Within PBEsol, B2 caesium fluoride is found to have a volume of 23.0 Å³ per atom. When CsF (Fm-3m) is measured, the volume is 27.11 Å³/atom (diffraction).

monoclinic Ta₃PtSi₄ (Pm) (+2% biaxial strain in the (001) plane) was studied in PBEsol, where its volume equals 15.2 Å³ per atom.

Within LDA, TiSi (Cmmm) (-1% uniaxial strain along [001]) is found to have a volume of 13.7 Å³ per atom.

Within GFN1-xTB (tight binding), rhombohedral ordered Ga₀.₅Al₀.₅P (R3m) is found to have a volume of 21.9 Å³ per atom.

Within CHGNet 0.3.0 (machine-learned potential), AlNbO2Se2 (Cmmm) is found to have a volume of 16.0 Å³ per atom.

orthorhombic GaAl₆PAs₆ (Imm2) was studied in PBEsol, where its volume equals 23.1 Å³ per atom.

Within PET-OMat-S (machine-learned potential), rhombohedral ordered Mg₀.₂Zn₀.₈S (R3m) (-3% biaxial strain in the (0001) plane) is found to have a volume of 19.9 Å³ per atom.

tetragonal VMoS₅ (I4mm) was studied in PBE, where its volume equals 30.6 Å³ per atom.

trigonal Cs₄Au₆S₅ (P31m) (+3% biaxial strain in the (0001) plane) was studied in PET-MAD-S 1.6+D3(BJ) (machine-learned potential), where its volume equals 32.2 Å³ per atom. In experiments on unstrained Cs4Au6S5 (P31m), the volume is 32.04 Å³/atom (diffraction).

Within PET-MAD-S 1.6 (machine-learned potential), orthorhombic Pb₃HfF₁₀ (Pmmm) is found to have a volume of 13.9 Å³ per atom.

Within PBEsol, tetragonal BaAgNiP₂ (I4̄m2) is found to have a volume of 19.5 Å³ per atom.

tetragonal Ca₂ZnN₂ (I4/mmm) (+2.4% uniaxial strain along [110]) was studied in PET-MAD-S 1.6 (machine-learned potential), where its volume equals 16.2 Å³ per atom. Experiment gives unstrained Ca2ZnN2 (I4/mmm) a volume of 16.26 Å³/atom (diffraction).

Within LDA, trigonal TiSnSi₂O₈ (P3) (at 1.5 GPa) is found to have a volume of 17.1 Å³ per atom.

Within SevenNet-l3i5 (machine-learned potential), monoclinic InGa₃Al₂P₆ (Pm) (+1.5% uniaxial strain along [010]) is found to have a volume of 21.8 Å³ per atom.

trigonal Ti₃Nb₃Al₂C₄ (P3̄m1) (+1% biaxial strain in the (0001) plane) was studied in PET-OMAD-S (machine-learned potential), where its volume equals 13.0 Å³ per atom.

tetragonal YSc₂InN₄ (I4̄m2) (-1.2% biaxial strain in the (110) plane) was studied in PBE, where its volume equals 12.6 Å³ per atom.

Within PET-MAD-S 1.6+D3(BJ) (machine-learned potential), rhombohedral ordered Mg₀.₅Zn₀.₅O (R3m) is found to have a volume of 11.7 Å³ per atom.

MgCuP (Pnma) was studied in PBE, where its volume equals 15.0 Å³ per atom.

Within PET-OMAD-S+D3(BJ) (machine-learned potential), zinc-blende CdTe (F-43m) (-0.5% uniaxial strain along [111]) is found to have a volume of 32.9 Å³ per atom. Experiment gives unstrained CdTe (F-43m) a volume of 34.01 Å³/atom (diffraction).

Ga5As3Sb2 (R3m) (at 2 GPa) was studied in PET-OMAD-S (machine-learned potential), where its volume equals 24.2 Å³ per atom.

alpha-germanium(II) sulfide (+1% biaxial strain in the (100) plane) was studied in rev-vdW-DF2, where its volume equals 21.1 Å³ per atom. Experiment gives unstrained GeS (Pnma) a volume of 20.48 Å³/atom (diffraction).

Within PET-OMat-S (machine-learned potential), rhombohedral FeRu (R3̄m) (remark: not the ground state) is found to have a volume of 12.9 Å³ per atom.

Within PET-MAD-S 1.6+D3(BJ) (machine-learned potential), Ga4Te3Se (P-3m1) (P-3m1 order with 17% unlike pairs) is found to have a volume of 28.7 Å³ per atom.

cubic Mg₃Y₂Sb₄ (P4̄3m) was studied in PBE, where its volume equals 35.7 Å³ per atom.